pseudowollastonite-type strontium metasilicate by vdW-DF3-opt2 => unit-cell parameter a 12.316 Å, b-axis lattice constant 7.134 Å, c lattice constant 10.916 Å, β 111.52 deg [experimental value: a = 12.305, b = 7.129, c = 10.861 Å (single crystal, single-crystal diffraction, on the paper's own axes)]
hexagonal sodium antimonide by DFT-PBEsol => unit-cell parameter a 5.314 Å, c lattice constant 9.449 Å [experimental value: a = 5.355, c = 9.496 Å (Na3As type)]
PrFe4P12 in Im-3 by vdW-DF3-opt2 => unit-cell parameter a 7.800 Å [experimental value: a = 7.812 Å (single crystal, 300 K, synchrotron X-ray azimuthal scan)]
filled skutterudite LaOs4Sb12 by optB88-vdW => unit-cell parameter a 9.443 Å [experimental value: a = 9.303 Å (X-ray diffraction)]
BiMnO3 in C2/c by DFT-PBEsol => unit-cell parameter a 9.486 Å, b-axis lattice constant 5.501 Å, c lattice constant 9.628 Å, β 108.75 deg [experimental value: a = 9.552, b = 5.627, c = 9.878 Å (single crystal, 300 K, single-crystal X-ray diffraction, on the paper's own axes)]
cesium tetrachlorocuprate in Pnma, #62 by DFT-r2SCAN => unit-cell parameter a 9.832 Å, b-axis lattice constant 7.632 Å, c lattice constant 12.358 Å [experimental value: a = 9.753, b = 7.609, c = 12.394 Å (powder XRD, on the paper's own axes)]
rutile manganese(II) fluoride in P42/mnm, #136 by r2SCAN+U => unit-cell parameter a 4.887 Å, c lattice constant 3.319 Å [experimental value: a = 4.873, c = 3.31 Å (rutile)]
cubanite (CuFe2S3) in Pnma by rVV10 => unit-cell parameter a 6.257 Å, b-axis lattice constant 10.998 Å, c lattice constant 6.363 Å [experimental value: a = 6.459, b = 11.104, c = 6.22 Å (orthorhombic cubanite, single crystal, 300 K, Pcmn setting, single-crystal X-ray diffraction, on the paper's own axes)]
Sb5O7I in P21/c, #14 by DFT-r2SCAN => unit-cell parameter a 6.868 Å, b-axis lattice constant 12.946 Å, c lattice constant 13.661 Å, β 121.09 deg
Au2HfAl in Fm-3m by r2SCAN+D4 => unit-cell parameter a 6.556 Å [experimental value: a = 6.55 Å (Cu2AlMn type, from two-phase alloy of this nominal composition, X-ray powder diffraction)]
Heusler Cu2MnIn by SCAN => unit-cell parameter a 6.146 Å [experimental value: a = 6.217 Å (diffraction)]
rutile iron(II) fluoride in P42/mnm, #136 by r2SCANh => unit-cell parameter a 4.663 Å, c lattice constant 3.313 Å [experimental value: a = 4.68, c = 3.28 Å (rutile type)]